{"formula": "trigonal Ge3Si(11-20)", "sg": "P3m1", "case": "hydrogen-terminated film, 10.0 Å thick", "xc": "PBE", "calculated smallest direct gap [eV]": 1.252}
{"formula": "rhombohedral SrCu4As2", "sg": "R-3m", "xc": "PBE", "calculated bandgap energy [eV]": 0.0}
{"formula": "monoclinic Sn2S3Se", "sg": "Cm", "case": "nanosheet, thickness 1 layer", "xc": "PBE+D3(BJ)", "calculated bandgap energy [eV]": 1.1}
{"formula": "cubic CsAlO2", "sg": "Fd-3m", "case": "Al_{i}^{×} defect, 32-site supercell", "xc": "PW91", "total magnetic moment per cell [μB]": 1, "highest spin moment of any atom [μB]": 0.134}
{"formula": "zinc-blende CdTe", "sg": "F-43m", "case": "(110) surface, 7.0 Å film", "xc": "PBE", "ionisation energy [eV]": 5.3, "observed": "ionisation energy = 5.78 eV ((110) face)"}
{"formula": "rhombohedral BaSrF4(11-20)", "sg": "R-3m", "case": "thickness t = 6.4 Å", "xc": "LDA", "specific surface energy [J/m²]": 0.7}
{"formula": "β-Si3N4(0001)", "case": "thickness t = 4.4 Å", "xc": "PBEsol", "ionisation energy [eV]": 5.9}
{"formula": "SnSi2Ge3", "sg": "I-4m2", "case": "(100) surface, 8.1 Å film, hydrogen-capped", "xc": "LDA", "ionisation energy [eV]": 4.2}
{"formula": "Te2Se", "sg": "C2", "case": "(100) surface, 10.8 Å film", "xc": "HSE03", "calculated bandgap energy [eV]": 0.9}
{"formula": "tetragonal GeSi5N8", "sg": "I-4", "case": "N_{i}^{×} defect, 28-site supercell", "xc": "PBE", "total magnetic moment per cell [μB]": 1, "highest spin moment of any atom [μB]": 0.188}
{"formula": "B2 IrAl", "sg": "Pm-3m", "case": "neutral Ir vacancy, 32-atom cell, Al-rich", "xc": "PET-OMat-S (machine-learned potential)", "formation enthalpy [eV]": -0.4}
{"formula": "Sn4Te5SSe2", "case": "nanosheet", "xc": "HSE06", "remark": "doubtful: this k-mesh is coarse for a metal", "work function φ [eV]": 5.2}